First-principles data

GGA-PBEsol predicts that the dizirconium silicide(101) surface [No. 140] (6.2 Å film) has a surface energy of 2.19 J/m^2.

GGA-PBE predicts that Ta substituting for Ru in RuVF6Cl2 [Fm-3m] (1 in 4) (remark: doubtful: the cells may be in different spin or electronic states, so their differences needn't come from the stated change) has an energy of substitution of -8.30 eV.

GGA-PBEsol gives the trigonal lithium niobate(11-20) surface (5.1 Å film) an avg. NN distance r_NN of 1.853 Å, a film thickness (nucleus to nucleus) of 4.731 Å and a shortest interatomic distance of 1.785 Å.

WC predicts that Na2ZnHgH6 [No. 225] (remark: doubtful: the cell and its end members may not have kept one structure) has a mixing energy relative to NaZnH3 and NaHgH3 in the Pm-3m structure of 12.04 meV/atom.

optB86b-vdW gives Na3MnCAsO7 [No. 11] (remark: doubtful) a hole effective mass (harmonic mean over directions) of 1.994 m_0.

optB88-vdW gives Ge3Si [P3m1] a theoretical energy separation between the highest filled and lowest empty states of 0.000 eV.

GGA-PBEsol predicts that La2SeO6 [No. 15] (remark: doubtful) has a hole effective mass (harmonic mean over directions) of 3.073 m_0.

GGA-PBE gives the cobalt arsenide(010) surface [No. 62] (3.5 Å film) an avg. NN distance r_NN of 2.327 Å, a film thickness (nucleus to nucleus) of 2.479 Å and a shortest interatomic distance of 2.327 Å.

GGA-PBEsol predicts that the MgZnSe2(11-20) surface [No. 156] (4.1 Å film) has a CBM depth below vacuum of 3.34 eV.

SCAN predicts that Sc3AlN4 [R-3m] has a theoretical band gap of 0.63 eV.

r²SCAN predicts that neutral Sb(Ga) in InGaAsSb [No. 160] (52-atom cell) has a near-Fermi-level density of states (DOS, window half-width ≈ 0.4 eV) of 0.081 states/eV per atom.

r²SCAN+SOC predicts that In(Al) (site 3 of 5) in NiCuAl5 [No. 160] (1 in 20) (remark: doubtful: it includes the strain energy of another functional's geometry) has an energy of substitution of 1.00 eV.

LDA predicts that a sheet of Janus SnSSe [P3m1] (2 layers) has an energy of cleavage of 0.28 J/m^2.

MACE-MPA-0 (machine-learned potential) gives B(C) in 211 MAX phase Zr2AlC (1 in 8) an energy of substitution of 0.95 eV.

PBE+D3 predicts that O(N) in 2H-aluminum nitride (under +0.75% of biaxial strain in the (0001) plane, 1 in 18) (remark: doubtful: it includes the strain energy of another functional's geometry) has an energy of substitution of 0.21 eV.

GGA-PBE gives bct Sn [I4/mmm] a unit-cell edge length a of 3.555 Å, a lattice parameter c of 4.389 Å, a ρ_calc of 7.106 g/cc, an avg. NN distance r_NN of 3.337 Å and an avg. distance from Sn to its 12 NNs of 3.410 Å. When it is measured, a = 3.182, c = 5.831 Å (diffraction). When Sn (white, I41/amd) is measured, the density is 7298 kg/m³ (293 K).

GGA-PBEsol predicts that LiInTa2N4 [No. 119] has a unit-cell edge length a of 4.351 Å and a lattice parameter c of 8.913 Å.

SevenNet-0 (machine-learned potential) predicts that Hf2TaC3 [No. 139] (remark: without LO-TO splitting) has a highest-frequency Γ mode without LO–TO splitting of 622 cm⁻¹.

GGA-PBEsol predicts that a sheet of germanium phosphide has a CBM depth below vacuum of 4.14 eV.

LDA predicts that the MgAg2(001) surface [No. 71] (17.7 Å film) has a near-Fermi-level density of states (DOS, window half-width ≈ 0.2 eV) of 0.306 states/eV per atom.

HSE06@PBE gives beta-MgCl2 [P-3m1] a theoretical lowest direct bandgap of 6.851 eV. When MgCl2 (R-3m) is measured, the band gap is 7.5 eV (estimated from Cl K X-ray emission and absorption spectra).

PBE+D3 predicts that neutral V(As) (next to 3 Al and 1 Ga) in CuPt-ordered GaAlAs2 [No. 160] (28-atom cell, from the pure elements) (remark: doubtful: it includes the strain energy of another functional's geometry) has a defect formation enthalpy ΔH_f of 4.14 eV.

SevenNet-0 (machine-learned potential) predicts that iron palladium [No. 194] has a Hill-averaged shear modulus G_H of 47.26 GPa, a Young's modulus (Voigt–Reuss–Hill average) of 126.4 GPa, a C11 of 152.9 GPa, a C12 of 87.78 GPa, a C13 of 95.14 GPa and a C33 of 403.4 GPa.

GGA-PBE predicts that a (0001) film of tellurium (about 14 Å thick) (remark: doubtful) has an avg. NN distance r_NN of 2.848 Å and a z_max − z_min of the atomic positions of 11.02 Å.

r²SCAN gives Pb(Nb) in NbWMo [No. 156] (1 in 9) a unit-cell edge length a of 4.534 Å, a lattice parameter c of 2.793 Å, a mean distance between the dopant and its 8 nearest neighbours of 2.846 Å and a ΔV/V (per-atom volumes) of 1.118 %.

r²SCAN gives Cs5RbAu2Ge8 [No. 6] (remark: doubtful: it includes the strain energy of another functional's geometry) a mixing energy relative to Rb3AuGe4 and Cs3AuGe4 in the Pmmn structure of 0.634 meV/atom.

r²SCAN gives Al(As) in NbSiAs [No. 129] (1 in 8) a unit-cell edge length a of 3.493 Å, a lattice parameter c of 7.963 Å, a mean distance between the dopant and its 9 nearest neighbours of 2.828 Å and a ΔV/V (per-atom volumes) of -0.091 %.

r²SCAN gives P(O) (site 3 of 3) in TiSi2O6 [No. 5] (1 in 24) a total spin moment m_s of the cell of 1 Bohr magnetons and a largest single-site spin moment (m_max) of 0.349 Bohr magnetons.

r²SCAN+D3(BJ) predicts that gamma-gallium selenide (remark: doubtful: it includes the strain energy of another functional's geometry) has a heat of formation of -0.69 eV atom⁻¹. As measured, GaSe (P-6m2) has a formation enthalpy of -159 kJ/mol (298 K).

GGA-PBEsol gives In2AlGaPAs3 [No. 25] a ρ_calc of 4.899 g/cc, an avg. NN distance r_NN of 2.471 Å, a unit-cell edge length a of 4.107 Å, a b-axis lattice constant of 8.244 Å, a lattice parameter c of 5.828 Å and an avg. distance from Ga to its 4 NNs of 2.441 Å.

r²SCAN+D3(BJ) predicts that a sheet of Hf2S2SeTe [No. 6] (1 layer) has an avg. NN distance r_NN of 2.612 Å, a z_max − z_min of the atomic positions of 3.235 Å, a unit-cell edge length a of 3.745 Å and a b-axis lattice constant of 6.473 Å.

GGA-PBE predicts that the Mn3Sn(0001) surface [No. 194] (4.2 Å film) has an E_vac − E_F of 4.20 eV.